DFT results

LDA run on GaS [R-3m] finished: calculated smallest direct gap = 1.500 eV [experiment: GaS (3-layer polytype, R-3m): band gap 2.55 eV (film, room-temperature photoluminescence)]
PBE run on In2GaAlO6 [Cm] finished: calculated smallest direct gap = 1.379 eV
PBEsol run on cubic cadmium monosulfide [F-43m] finished: calculated smallest direct gap = 1.004 eV [experiment: band gap 2.4 eV (zincblende, 300 K, direct)]
PBE run on CsLiCrO4 [F-43m] finished: calculated smallest direct gap = 2.933 eV
HSE06@PBE run on AlBAs2 [I212121], -3% [001] uniaxial strain, lateral dimensions fixed finished: calculated smallest direct gap = 1.249 eV
LDA (VWN) run on In2GaAlS6 [P-6m2], at 4 GPa finished: calculated smallest direct gap = 0.532 eV
HSE06 run on GeSi3 [P3m1] finished: calculated smallest direct gap = 1.409 eV
GW (G₀W₀@PBE) run on Mg3SSe2 [P3m1], -1.5% [11-20] uniaxial strain, lateral dimensions fixed finished: calculated smallest direct gap = 3.892 eV
GW (G₀W₀@PBE) run on scandium orthoniobate [P-4m2] finished: calculated smallest direct gap = 3.284 eV [experiment: ScNbO4 (monoclinic wolframite-type, P2/c): band gap 4.8 eV (powder, UV-vis diffuse reflectance)]
PBE run on Al2CS [R3m] finished: calculated smallest direct gap = 1.816 eV
PBEsol run on La4YLuO9 [Cm], biaxially strained by +0.5% in the (100) plane finished: calculated smallest direct gap = 3.947 eV
HSE06@PBE run on cesium sodium indium chloride [Fm-3m], biaxially strained by +1.6% in the (001) plane finished: calculated smallest direct gap = 4.505 eV [experiment: unstrained Cs2NaInCl6 (Fm-3m): optical gap 4.9 eV (powder, UV-vis absorption)]